DFT results

- cubic Cr23C6 (Fm-3m): PBEsol bulk modulus 321 GPa
- tetragonal LiRbS (P4/nmm): r2SCAN+rVV10 volume 23 Å³ per atom [experimental value: volume = 23.67 Å³/atom (diffraction)]
- hexagonal NiRbH3 (P63/mmc): r2SCAN bulk modulus 32 GPa
- tetragonal NbRuSr2O6 (I4/m): r2SCAN energy of formation -2.7 eV per atom
- orthorhombic strontium lutetium oxide (Pnma): r2SCAN shear modulus 78 GPa, Young's modulus 195.7 GPa
- monoclinic VTi2O5 (C2/c): r2SCAN energy of formation -3.1 eV per atom
- CoIr3 (I4/mmm): r2SCAN largest atomic moment 2.08 μB, magnetisation 0.57 T, size of the spin polarisation at Fermi level 22 %, lead of parallel spins over the best other order 5 meV per magnetic atom
- orthorhombic Ru2Si(013) (Pnma): r2SCAN surface energy 2.3 J/m²
- orthorhombic ScB3O6 (Ibam): r2SCAN bulk modulus 166 GPa
- orthorhombic BaO3 (Aea2): diffusion Monte Carlo on cohesion (with LDA's fixed nodes) cohesive energy by diffusion Monte Carlo 3.95 eV per atom
- orthorhombic Zn6Ni6Ce (Immm): revTPSS density 8.70 g/cm³, states at Fermi level 0.57 per eV per atom
- trigonal Ga2ZnSc3(0001) (P-3m1): r2SCAN surface energy 1.4 J/m²
- inverse Heusler AlCoFe2(100): r2SCAN surface energy 2.3 J/m²
- orthorhombic Li2B2S5 (Cmcm): r2SCAN density 1.82 g/cm³, energy above competing phases 5 meV/atom, cohesive energy 4.18 eV/atom
- orthorhombic CaLi2I4(221) (Cmmm): r2SCAN+rVV10 surface energy 0.3 J/m²
- triclinic ScSeS(010) (P-1): r2SCAN+rVV10 surface energy 0.5 J/m²
- monoclinic V3Mn2O8 (C2/m): r2SCAN density 4.68 g/cm³, energy above competing phases 37 meV/atom, cohesive energy 5.75 eV/atom
- tetragonal Ti3Sb (I4/mcm): r2SCAN bulk modulus 113 GPa
- Gd4Te7 (P-42m): r2SCAN (remark: the magnetic order is undecided) net moment 0.0 μB per atom
- hexagonal GaV4C3 (P63/mmc): r2SCAN net moment 0.0 μB per atom
- ScZrFe4 (F-43m), j: 1.0, double counting: fixed, bands: r2scan, kelvin: 600: r2SCAN+DMFT at 600 K with J = 1 eV and a fixed double counting, paramagnetic paramagnet's gap by DMFT 0.0 eV, paramagnet's largest lasting local moment along one axis by DMFT 1.15 μB, largest instantaneous local moment along one axis by DMFT 2.15 μB
- Hf4CoAg (P4/mmm): r2SCAN+DMFT at 600 K with a fixed double counting, paramagnetic paramagnet's gap by DMFT 0.0 eV, mass enhancement by DMFT 1.39, electronic heat capacity coefficient γ by DMFT, per formula unit 13.5 mJ/(mol K²), instantaneous local moment by DMFT 1.451 μB, lasting local moment by DMFT 0.43 μB
- orthorhombic VCdO3 (Pnma): r2SCAN shear modulus 34.3 GPa, Young's modulus 92 GPa
- Ti2Al (P63/mmc), (10-13) surface: r2SCAN work function 3.9 eV
- orthorhombic In6Ba4O13(211) (Iba2): r2SCAN surface energy 1.0 J/m²
- Sc2GaAs (Cmcm), (101) surface: r2SCAN work function 4.0 eV
- trigonal SiAs4Te7 (P-3m1): r2SCAN net moment 0.0 μB per atom
- rhombohedral IrNaF6 (R-3): r2SCAN density 4.71 g/cm³, energy above competing phases -42 meV/atom, cohesive energy 3.76 eV/atom
- cubic Zn3Mo (Pm-3m): the RPA on formation and cohesion (on r2SCAN's orbitals) cohesive energy by the RPA 2.48 eV per atom, formation energy by the RPA -0.06 eV per atom
- Ba3Cr2MoO9 (P63/mmc): r2SCAN+U bulk modulus 140 GPa
- trigonal Ti2ScN3 (P-3m1): linear response in PBEsol electron-phonon coupling λ 0.51
- monoclinic Sb2AsS2 (C2/m): r2SCAN+rVV10 computed band gap 0.4 eV